Calculated properties

[r2SCAN] MnAu5 [Amm2] (remark: not the ground state): volume = 17 Å³/atom
[PET-OMat-S (machine-learned potential)] CoPd2Ni5 [Cmmm]: formation energy = 0.0 eV/atom
[r2SCAN] Hf3NbO8 [P-4m2], -2.25% biaxial strain in the (001) plane: lattice constant a = 3.478 Å, lattice constant c = 10.40 Å, density = 9.982 g/cm³, mean distance to the nearest neighbour = 2.022 Å, shortest distance from Hf to its first shell of neighbours = 2.026 Å, longest distance from Hf to its first shell of neighbours = 2.027 Å
[PBEsol] Ti4CrN4 [I4/m]: density of states within about 0.2 eV of the Fermi level = 0.339 states/eV per atom, spin polarisation near the Fermi level = -20.26 %, largest spin moment on one atom = 0.401 μB
[r2SCAN] MnFe3Si4 [R3], -1.6% biaxial strain in the (0001) plane: theoretical band gap = 0.0 eV
[r²SCAN+D3(BJ)] AlSH [P1], on the lattice of GaSH: theoretical smallest direct gap = 3.054 eV
[PBEsol] NaSr2Fe2N3 [C2/c] (remark: doubtful: the gap is so narrow that the bands may be inverted): electron effective mass = 2.45 m_e
[LDA] Pb5Si8C [R3m]: formation energy = 0.5 eV/atom
[PBEsol] ordered Ge2.5Si2.5C [Cm], +2.4% uniaxial strain along [010]: volume = 18 Å³/atom
[HISS] Ni5S [C2/m]: theoretical band gap = 0.0 eV
[SevenNet-l3i5 (machine-learned potential)] PdCuAsO [P4/nmm], +1.5% biaxial strain in the (001) plane: energy relative to the unstrained cell = 4.528 meV/atom, mean in-plane stress, positive in tension = 2.769 GPa
[PET-MAD-S 1.6 (machine-learned potential)] Cd2SnSiAs4 [I-42m]: formation energy = -0.2 eV/atom
[PBEsol] Zn3STe2 [Imm2]: electron effective mass = 0.11 m_e
[r²SCAN+SOC] ScPt6Ga [P4/mmm]: formation energy = -0.8 eV/atom
[LDA] Li3CrH6 [C2/m]: largest spin moment on one atom = 2.614 μB
[HSE06+D3] H8TiAs2F6 [P-3m1] (remark: doubtful): hole mass (harmonic mean over directions) = 1.639 m_e
[TASK] MnNbZn4 [F-43m], on the lattice of TiNbZn4: magnetic moment = 0.1 μB/atom
[LDA] Ru3Rh4Co [Amm2]: density of states within about 0.2 eV of the Fermi level = 1.316 states/eV per atom, largest spin moment on one atom = 0.000 μB
[r²SCAN+D3(BJ)] C14H14N4O6 [P-1]: electron effective mass = 4.30 m_e
[HSE06] cassiterite (tin(IV) oxide), -3% biaxial strain in the (100) plane: theoretical band gap = 3.3 eV [experimental value: unstrained SnO2 (P42/mnm): band gap 3.6 eV (300 K, optical)]
[LDA] C2H7N3O2 [P-1], at 3 GPa (remark: doubtful): hole mass (harmonic mean over directions) = 2.708 m_e
[PBEsol] NbCo2NiSi5 [P3m1], +1.5% uniaxial strain along [1-100]: volume = 13 Å³/atom
[EV93] Sc2S2Te [Immm]: electron effective mass = 0.86 m_e
[LDA] Mn2FeInN [P4/mmm] (remark: doubtful): volume = 11 Å³/atom
[HSE06+D3] ordered SiS1.5Se0.5 [P1], P1 order: energy relative to the Cm order = -0.177 meV/atom
[rev-vdW-DF2] W2MoSe4Te2 [P3m1], -0.75% biaxial strain in the (0001) plane: electron effective mass = 0.48 m_e
[r2SCAN] Ni4Cu3In3 [P2/m]: elastic Debye temperature = 270.6 K
[PBEsol] ordered PbS0.25Se0.5Te0.25 [P-4m2]: volume = 40 Å³/atom
[BLYP] AgAu8In3 [R3m]: theoretical band gap = 0.0 eV
[PBEsol] RbYS2 [R-3m], +3.6% shear strain between [11-20] and [0001]: lowest optical phonon at the zone centre (negative if imaginary) = 68.25 cm⁻¹
[r2SCAN] MnAg3Se4 [I-42m], spins alternating (001) planes: theoretical band gap = 0.0 eV
[optPBE-vdW] MgFe4Ga3 [R-3m], at 8 GPa: magnetic moment = 0.4 μB/atom